Sn3(P2O7)2 in P21/c was studied in r2SCAN meta-GGA, where its calculated bandgap equals 4.06 eV. triclinic Au-Ga-Al compound Au₅Ga₂Al₂ in #2 was studied in r2SCAN meta-GGA, where its calculated bandgap equals 0.00 eV. tetragonal Ca-Cu-In-Sn compound Ca₂CuIn₆Sn₂ in #123 was studied in r2SCAN meta-GGA, where its calculated bandgap equals 0.00 eV. When BaLa2Ti3O10 (C222) is measured, the band gap is 3.33 eV (powder, diffuse reflectance). orthorhombic barium lanthanum titanium oxide BaLa₂Ti₃O₁₀ in #63 was studied in HSE06 hybrid DFT, where its calculated bandgap equals 3.61 eV. triclinic Ca-Au-Sn compound CaAu₆Sn in #2 was studied in HSE06 hybrid DFT, where its calculated bandgap equals 0.00 eV. monoclinic calcium rhodium fluoride CaRhF₆ in #12 was studied in HSE06 hybrid DFT, where its calculated bandgap equals 2.33 eV. cubic cesium potassium arsenide CsK₂As in #225 was studied in HSE06 hybrid DFT, where its calculated bandgap equals 1.73 eV. orthorhombic Ti-Au compound TiAu₄ in #71 was studied in HSE06 hybrid DFT, where its calculated bandgap equals 0.00 eV. hexagonal strontium germanide Sr₃Ge₅ in #189 was studied in r2SCAN meta-GGA, where its calculated bandgap equals 0.00 eV. Within HSE06 hybrid DFT, monoclinic rubidium calcium cerium chloride RbCa₂CeCl₈ in #10 is found to have a calculated bandgap of 4.86 eV. Experiment gives Tl3AsSe3 (R3m) a band gap of 1.3 eV. Within HSE06 hybrid DFT, Tl3AsSe3 in R3m is found to have a calculated bandgap of 1.02 eV. Within HSE06 hybrid DFT, La3CS2 in C2/c is found to have a calculated bandgap of 0.00 eV. Within r²SCAN+U, cubic radium chromium plutonium oxide Ra₂CrPuO₆ in #225 is found to have a calculated bandgap of 1.03 eV. monoclinic thallium plutonium chloride Tl₂PuCl₆ in #12 was studied in HSE06 hybrid DFT, where its calculated bandgap equals 2.44 eV. hexagonal Ca-In-Ga compound CaInGa in #186 was studied in r2SCAN meta-GGA, where its calculated bandgap equals 0.00 eV. monoclinic potassium uranium tin selenide K₃USn₂Se₆ in #12 was studied in HSE06 hybrid DFT, where its calculated bandgap equals 1.26 eV.